Within PBEsol, InBaH3 (Pm-3m, cubic) (using the LiBaH3 cell parameters) (remark: without LO-TO splitting) is found to have a highest optical phonon frequency at Γ of 953 cm⁻¹.
Within LDA, copper monoxide (CuO) (P4_2/mmc, tetragonal) ([001] axis strained uniaxially by +1.2%) (remark: without LO-TO splitting) is found to have a highest optical phonon frequency at Γ of 549 cm⁻¹. As measured, unstrained CuO (monoclinic (tenorite), C2/c) has a highest zone-centre phonon of 625 cm⁻¹ (powder, 300 K, Raman spectroscopy).
Within MACE-MPA-0+D3(BJ) (machine-learned potential), CaMgPBr (R3m, rhombohedral) (remark: without LO-TO splitting) is found to have a highest optical phonon frequency at Γ of 322 cm⁻¹.
Within r2SCAN, D019 trititanium aluminide ((0001)-plane biaxial strain: -0.75%) (remark: without LO-TO splitting) is found to have a highest optical phonon frequency at Γ of 328 cm⁻¹.
Within PBEsol, Ga2Al2P3As (Amm2, orthorhombic) (under +1.8% shear between [001] and [010]) (remark: without LO-TO splitting) is found to have a highest optical phonon frequency at Γ of 428 cm⁻¹.
kieserite-type MgH2SeO5 was studied in SevenNet-l3i5 (machine-learned potential) (remark: without LO-TO splitting), where its highest optical phonon frequency at Γ equals 3128 cm⁻¹.
Within PBE, Pb3Zr2S7 (I4/mmm, tetragonal) (remark: without LO-TO splitting) is found to have a highest optical phonon frequency at Γ of 371 cm⁻¹.
Mg5Ge3H (I4/mcm) was studied in PET-OMAD-S (machine-learned potential) (remark: without LO-TO splitting), where its highest optical phonon frequency at Γ equals 855 cm⁻¹.